{"formula": "YScO3", "sg": "R3c", "xc": "r2SCAN+D3(BJ)", "volume [Å³/atom]": 12.7}
{"formula": "Be6S5O", "sg": "P31m, #157", "case": "biaxially strained by -0.8% in the (0001) plane", "xc": "hybrid DFT (HSE06)", "calculated band gap [eV]": 4.40}
{"formula": "GaAl2BP4", "sg": "R3m, #160", "xc": "hybrid DFT (HSE06)", "remark": "doubtful: it includes the strain energy of another functional's geometry", "formation energy [eV/atom]": -0.40}
{"formula": "V2IrC", "sg": "R3m, #160", "xc": "PET-OMAD-S (machine-learned potential)", "volume [Å³/atom]": 11.2}
{"formula": "S", "sg": "Cmcm, #63", "xc": "r2SCAN+D3(BJ)", "volume [Å³/atom]": 23.9, "experiment": "S (Fddd): volume = 25.76 Å³/atom (298 K, diffraction)"}
{"formula": "In2Al3As3Sb2", "sg": "Imm2", "xc": "DFT-PBEsol", "longitudinal speed of sound in a polycrystal [km/s]": 4.505, "transverse speed of sound in a polycrystal [km/s]": 2.470, "elastic Debye temperature [K]": 272.5}
{"formula": "Na2YAgI6", "sg": "R3", "xc": "WC", "volume [Å³/atom]": 38.0}
{"formula": "Pb4SnTe5", "sg": "R-3m, #166", "case": "biaxially strained by -3% in the (0001) plane", "xc": "HSEsol", "calculated band gap [eV]": 0.31, "experiment": "Pb0.8Sn0.2Te (alloy, Fm-3m): band gap = 0.21 eV (300 K, p-type, near-surface region, from extrapolation of capacitance curve, electrolyte capacitance-voltage)"}